## TiTaNbPd in F-43m
DFT (r2SCAN) results
volume per atom: 17 Å³ per atom

## ScMn6Sn2Ge4 in P6/mmm
DFT (r2SCAN) results
volume per atom: 15 Å³ per atom

## Fe4NiIr in P21/m
DFT (r2SCAN) results
volume per atom: 12 Å³ per atom

## C8H6FNO in P21
r2SCAN+rVV10 results
volume per atom: 10 Å³ per atom
experiment: volume 10.16 Å³/atom (180 K, diffraction)

## NaLiBeF4 in Pnma
DFT (r2SCAN) results
volume per atom: 11 Å³ per atom

## MgPt4Ge2 in P42/mnm
DFT (r2SCAN) results
volume per atom: 17 Å³ per atom

## Y2Ru5InB2 in P4/mbm
DFT (r2SCAN) results
volume per atom: 15 Å³ per atom

## ZrCu2 in Cmcm
DFT (r2SCAN) results
volume per atom: 15 Å³ per atom

## Sr4Au3Zn in Pmm2
DFT (r2SCAN) results
volume per atom: 30 Å³ per atom

## SrYCoO4 in I4mm
r2SCAN+U results
volume per atom: 12 Å³ per atom

## ScCo8 in I4/mmm
DFT (r2SCAN) results
volume per atom: 12 Å³ per atom

## C8H8I2NO2Rh in P-1
r2SCAN+rVV10 results
volume per atom: 14 Å³ per atom
experiment: volume 14.70 Å³/atom (150 K, diffraction)

## Au8ZnGa2 in P-1
DFT (r2SCAN) results
volume per atom: 17 Å³ per atom

## Y8Pt3Se4S in R-3m
DFT (r2SCAN) results
volume per atom: 24 Å³ per atom

## V2MoSe6 in C2/m
r2SCAN+rVV10 results
volume per atom: 21 Å³ per atom

## KSrRu2O8 in C2/m
DFT (r2SCAN) results
volume per atom: 17 Å³ per atom